[PBE0@PBE] ordered Ta1.5Nb0.5O5 (space group #6): computed smallest direct gap = 4.994 eV
[DFT (PBEsol)] Pb2SnTiO6 (space group #123): calculated density = 8.787 g/cm^3, avg. NN distance r_NN = 2.130 angstrom, a = 4.009 angstrom, length of lattice vector c = 7.961 angstrom, average Sn-site bond length (6 nearest neighbors) = 2.025 angstrom
[optB88-vdW] ordered Mg0.5Hg0.5I2 (space group #115), -1.5% biaxial strain in the (001) plane: cell volume per atom = 40.1 Å^3/atom
[SCAN] zinc-blende SnC (space group F-43m): cell volume per atom = 16.0 Å^3/atom
[DFT (PBE)] Nb3Sn (space group #221), -1.5% biaxial strain in the (111) plane: cell volume per atom = 18.5 Å^3/atom [experiment: unstrained Nb3Sn (Pm-3n): volume 18.42 Å³/atom (diffraction)]
[GFN1-xTB (tight binding)] SiC (space group #25): cell volume per atom = 11.6 Å^3/atom [experiment: SiC (R3m): volume 10.36 Å³/atom (diffraction)]
[DFT (PBEsol)] Ru7Rh3 (space group P3m1), +3% biaxial strain in the (10-10) plane: length of lattice vector c = 21.96 angstrom, calculated density = 12.11 g/cm^3, avg. NN distance r_NN = 2.645 angstrom, shortest Rh nearest-neighbour distance = 2.675 angstrom, maximum first-shell Rh–neighbour separation r_max = 2.800 angstrom, out-of-plane strain ε_⊥ for the (10-10) orientation = -1.880 %
[SevenNet-l3i5 (machine-learned potential)] LaYAl2O6 (space group #123), +1.6% uniaxial strain along [001]: lowest optical-branch frequency at the BZ center (negative for an imaginary mode) = -171.9 1/cm